First-principles data

Q: What does HSE06@PBE give for a (001) slab of m-zirconia (7.8 Å thick)?
A: The calculated Eg is 5.80 eV.
Experiment gives bulk ZrO2 (P21/c) a band gap of 5.5 eV.

Q: What does LDA (VWN) give for gold on the palladium site in PdCoSi4 [P4/mmm] (site fraction 1/4)?
A: The N(E) within ~0.4 eV of EF is 0.241 states/eV per atom.

Task: estimate the HSE06@PBE result for the (010) surface of beta-Ga2Se3 [Cc] (11.7 Å film).
Answer: ionization potential 5.92 eV

Task: estimate the r2SCAN result for gallium on the silicon site (next to 4 Mo, 5 Si and 1 W) in WMo2Si6 [C222] (site fraction 1/24).
Answer: a-axis lattice constant 4.602 angstrom, cell parameter along the b axis 7.970 angstrom, lattice parameter c 6.567 angstrom, avg. dopant–NN distance (10 neighbors) 2.639 angstrom and relative variation of the volume per atom 0.520 %

Q: What does LDA give for arsenic on the sulfur site (site 4 of 4) in Sn4S5TeSe2 [Cm] (site fraction 1/10)?
A: The N(E) within ~0.4 eV of EF is 0.220 states/eV per atom.

Q: What does PBEsol give for a (11-20) slab of SrCa4S5 [R-3m] (8.1 Å thick)?
A: The electron affinity χ is 2.23 eV.

Task: estimate the PET-OMat-S (machine-learned potential) result for a (001) slab of Mg4Ni3 [C2/m] (10.7 Å thick).
Answer: surface energy σ 0.81 J/m²

Q: What does r2SCAN give for a (100) slab of Ga2AlAsSb2 [Imm2] (8.6 Å thick)?
A: The surface energy σ is 0.62 J/m².

Task: estimate the PBE+rVV10L result for neutral antisite tin on the selenium sublattice (next to 3 Ge) in SnGe3SSe3 [Pm] (32-atom supercell, elemental reference states) (remark: doubtful: it includes the strain energy of another functional's geometry).
Answer: E_form 1.86 eV

Task: estimate the LDA result for a (0001) film of CoNi2 (about 12 Å thick ({111} on the underlying cubic axes)).
Answer: calculated Eg 0.00 eV

Task: estimate the PBE result for tetragonal tungsten disilicide [I4/mmm] (remark: doubtful: it includes the strain energy of another functional's geometry).
Answer: formation energy per atom -0.33 eV/atom
Experiment gives it a formation enthalpy of -22 kcal/mol (C11 tetragonal).

Q: What does PBE0@PBE give for 2H-gallium arsenide (with -1.2% equibiaxial strain applied parallel to (0001))?
A: The calculated largest energy gap near the Fermi level is 1.817 eV and the calculated highest occupied to lowest unoccupied eigenvalue gap is 1.817 eV.
In the lab, unstrained GaAs (F-43m) shows a band gap of 1.43 eV (bulk).

Q: What does r2SCAN give for a two-dimensional structure of MoSSe [P6_3mc] (N = 2 layers) (remark: doubtful)?
A: The effective mass of electrons is 0.55 mₑ.

Q: What does PBE give for Zn3CdTe2Se2 [Fmm2]?
A: The aggregate compressional wave velocity VP is 3.726 km/s, the transverse acoustic velocity vT in polycrystalline form is 1.978 km/s and the Debye temperature from elastic constants is 216.8 K.

Task: estimate the MACE-MPA-0 (machine-learned potential) result for calcium on the strontium site in cubic strontium titanate [Pm-3m] (site fraction 1/8) (remark: doubtful: the cell's symmetry or starting geometry may have kept it from a lower structure).
Answer: ΔE_sub 0.33 eV

Task: estimate the MACE-MPA-0 (machine-learned potential) result for the neutral iridium vacancy (site 1 of 2) in TiIr3O8 [P2/m] (24-atom supercell, elemental reference states).
Answer: E_form 2.32 eV